fcc Ce: calculated and measured properties

Shear modulus. Calculations give 43 GPa with DFT-r2SCAN. Measurements give 11.2 GPa (at room temperature, by ultrasonic pulse overlap, on a polycrystal).